compound & symmetry & system & method & remark & atomic volume [Å³ per atom] & expt. \\
\hline
In$_2$Sn$_2$Te$_5$ & P$\bar{3}$m1 & P-3m1 order with 0% unlike pairs & rev-vdW-DF2 & - & 31.5 & - \\
Cd$_4$Ir$_5$Hf & P4/mmm & - & r2SCAN & - & 16.8 & - \\
Al$_2$V$_3$HfC$_2$ & P3m1 & - & r2SCAN & - & 13.0 & - \\
Hf$_2$BiNaO$_6$ & C2/m & - & PBEsol & - & 16.5 & - \\
Cu2STe & R3m & at 4.5 GPa & PBEsol & - & 19.0 & - \\
Ge$_4$Si$_5$C$_3$ & Pm & at 4 GPa & GFN1-xTB (tight binding) & - & 16.7 & - \\
Cu$_3$IrTa$_4$ & Pmmm & - & SG4 & - & 14.9 & - \\
Ba6AlBiSb & P-6 & - & SevenNet-0 (machine-learned potential) & doubtful: it relaxed to a cell whose proportions differ from the given one's by over 8% & 43.8 & - \\
VCa$_2$O$_3$ & Immm & - & r2SCAN & - & 12.4 & - \\
BiLuC$_3$N$_6$ & R3 & +1% biaxial strain in the (0001) plane & PBEsol & - & 16.5 & - \\
dititanium oxide (Ti$_2$O) & P4$_2$/mnm & - & HISS & - & 11.9 & - \\
Zn2Si & Fm-3m & - & PET-OMAD-S (machine-learned potential) & - & 16.4 & - \\
NbCrMo$_2$N$_4$ & P$\bar{3}$m1 & - & MACE-MPA-0 (machine-learned potential) & - & 9.9 & - \\
ordered TiSi$_{0.5}$Ge$_{1.5}$ & C2 & - & r2SCAN & - & 15.4 & - \\
C$_4$H$_8$N$_{10}$O$_8$ & P$\bar{1}$ & - & PET-OMAD-S+D3(BJ) (machine-learned potential) & - & 9.7 & volume 9.79 Å³/atom (296 K, diffraction) \\
Fe$_5$Si & P$\bar{3}$m1 & -0.5% biaxial strain in the (0001) plane & WC & - & 10.6 & - \\